First-principles data

DFT (r2SCAN) run on tetragonal NaLaHfSnO6 [No. 82] finished: mean atomic volume = 13 Å^3/atom
DFT (PBEsol) run on gamma-Nb4N3 [No. 139] finished: mean atomic volume = 12 Å^3/atom
PBE+D4 run on Li3PSe4 [I-42m] finished: mean atomic volume = 22 Å^3/atom
PET-MAD-S 1.6 (machine-learned potential) run on rhombohedral BaHfPt2Bi2 [No. 160] finished: mean atomic volume = 28 Å^3/atom
DFT (PBEsol) run on chalcopyrite CuTlSe2 finished: mean atomic volume = 25 Å^3/atom; vs experiment: volume = 24.81 Å³/atom (diffraction)
GFN1-xTB (tight binding) run on CuAu-ordered Ga2AsP [No. 115] finished: mean atomic volume = 23 Å^3/atom
PBE+D3(BJ) run on monoclinic BiSbSeTe2 [No. 6] finished: mean atomic volume = 31 Å^3/atom
MACE-MPA-0 (machine-learned potential) run on AlSb [F-43m] finished: mean atomic volume = 30 Å^3/atom; vs experiment: volume = 28.86 Å³/atom (diffraction)
DFT (PBE) run on Sc3InN4 [Pm-3m] finished: mean atomic volume = 12 Å^3/atom
DFT (r2SCAN) run on tetragonal Zr3TiO8 [No. 121] finished: mean atomic volume = 11 Å^3/atom
DFT (PBEsol) run on tetragonal zirconium oxide [No. 137] finished: mean atomic volume = 11 Å^3/atom; vs experiment: volume = 11.13 Å³/atom (diffraction)
DFT (PBEsol) run on delta-WN [P-6m2] finished: mean atomic volume = 10 Å^3/atom; vs experiment: volume = 10.23 Å³/atom (diffraction)
DFT (PBEsol) run on orthorhombic Ti4VN5 [No. 71] finished: mean atomic volume = 9 Å^3/atom
PBE+D3(BJ) run on MgZnCl4 [C2/m] finished: mean atomic volume = 22 Å^3/atom
DFT-LDA run on rock-salt cadmium(II) telluride [No. 225] finished: mean atomic volume = 26 Å^3/atom; vs experiment: CdTe (F-43m): volume = 34.01 Å³/atom (diffraction)
PBE+D3(BJ) run on monoclinic In6Ga2Te3Se5 [No. 6] finished: mean atomic volume = 30 Å^3/atom